With r²SCAN+SOC, we obtain for La3Cu2Ga2 (C2/m) (remark: doubtful: it includes the strain energy of another functional's geometry) an energy of formation of -0.45 eV/atom. Calculations on Ni2RhAl4 (R-3m, No. 166) with PET-OMat-S (machine-learned potential) yield a bulk modulus of 138 GPa. Calculations on Zr2TiPt4Si4 (Immm) (+2.4% uniaxial strain along [010], other dimensions held) with PBEsol yield a density of states within about 0.4 eV of the Fermi level of 0.419 states/eV per atom, an energy relative to the unstrained cell of 8.527 meV/atom and a uniaxial stress, positive in tension of 7.059 GPa. Calculations on ScAl2CNO (R-3m, No. 166) with MS2 yield a theoretical smallest direct gap of 1.203 eV. Calculations on RbMg4Bi3 (P4/mmm, No. 123) with PET-OMAD-S+D3(BJ) (machine-learned potential) (remark: without LO-TO splitting) yield a top optical phonon of 263 cm-1. Calculations on Cu2HgPbS3Se (Cm, No. 8) with PBEsol yield a volume of 22.5 Å³/atom. With r²SCAN+rVV10, we obtain for 1T-titanium diselenide (optimized at 4 GPa from an initial P-3c1 cell) (remark: doubtful: it includes the strain energy of another functional's geometry) an enthalpy relative to the R-3m structure of -77.70 meV/atom. Calculations on Al6Pd5Ni (Immm, No. 71) (lattice fixed to that of Fe6Pd5Ni) with r²SCAN yield a mean distance to the nearest neighbour of 2.610 Å and a mean distance from the Al site to its 12 nearest neighbours of 2.659 Å. Calculations on Cd3MgS2Te2 (Pmm2, No. 25) (-1.6% (100) biaxial strain) with r²SCAN yield a longest distance from Mg to its first shell of neighbours of 2.756 Å and a strain normal to the (100) plane of 1.628 %. With MACE-MPA-0 (machine-learned potential), we obtain for pyrochlore Lu2Pt2O7 an energy of formation of -2.22 eV/atom. Calculations on ZrTiS4 (P2/m) (+1.5% biaxial strain in the (100) plane) with M08-SO yield a theoretical band gap of 3.64 eV. With SevenNet-0 (machine-learned potential), we obtain for Mn5Ir (Amm2) (remark: doubtful: it relaxed to a cell whose proportions differ from the given one's by over 8%) an energy of formation of -0.09 eV/atom. With HSEsol, we obtain for Sc2TaCo (Imm2, No. 44) (+2% (010) biaxial strain) a volume of 18.2 Å³/atom. Calculations on K2LiGaF6 (Fm-3m, No. 225) (5 GPa) with PBEsol yield a theoretical smallest direct gap of 6.744 eV. Calculations on KRuO3 (Pm-3m) with PBEsol yield a bulk modulus of 188 GPa. With HSE06, we obtain for Fr2NaLiTe2 (P-4m2, No. 115) a mean electron mass of 0.21 m_e. With r²SCAN, we obtain for SrCa2PbTe4 (P2/m) a shear modulus (Hill average) of 23.86 GPa, a Young's modulus (Hill average) of 59.47 GPa, a Poisson's ratio (Hill average) of 0.246, a longitudinal speed of sound in a polycrystal of 3.653 km/s and a transverse speed of sound in a polycrystal of 2.119 km/s. Calculations on iron monoboride (P-6m2, No. 187) (uniaxial strain ∥ [1-100]: -0.75%) with LDA yield a density of states within about 0.2 eV of the Fermi level of 0.426 states/eV per atom, a mean Fermi velocity of 3.723 10⁵ m/s, an energy relative to the unstrained cell of 0.663 meV/atom and a uniaxial stress, positive in tension of -3.026 GPa. With SevenNet-0 (machine-learned potential), we obtain for YTaO4 (P-4m2) a volume of 11.6 Å³/atom. In the lab, YTaO4 (P2/c) shows a volume of 12.21 Å³/atom (diffraction). With WC, we obtain for NiZn2Cu5 (Pmmm, No. 47) a density of states within about 0.2 eV of the Fermi level of 0.375 states/eV per atom. Calculations on PdCo2RhO6 (R3) (R3 order with 50% unlike pairs) with SOGGA11 yield a net moment of 0.10 μB/atom. With DD-r²SCANH, we obtain for La4PtO8 (Cmmm) (on the lattice of La4NiO8) a theoretical smallest direct gap of 3.975 eV. Calculations on B2 HfRu with PBEsol yield a density of states within about 0.2 eV of the Fermi level of 0.231 states/eV per atom, a mean Fermi velocity of 7.213 10⁵ m/s, a shear modulus (Hill average) of 105.0 GPa, a Young's modulus (Hill average) of 271.1 GPa, an elastic constant C11 of 406.4 GPa and an elastic constant C12 of 121.6 GPa. Calculations on Mn3B4 (Immm, No. 71) with PBEsol+DMFT yield a largest lasting moment of a d shell in the paramagnet of 1.198 μB, a largest instantaneous moment of a d shell of 2.182 μB and a mass enhancement of the quasiparticles of 2.989.